Benchmark for Ba2Ag2NiO2Se2 (I4/mmm)

Lattice constant c
- calculated, r²SCAN: 20.19 Å
- measured: 19.888 Å (5 K, powder neutron diffraction)

Lattice constant a
- calculated, r²SCAN: 4.204 Å
- measured: 4.21 Å (5 K, powder neutron diffraction)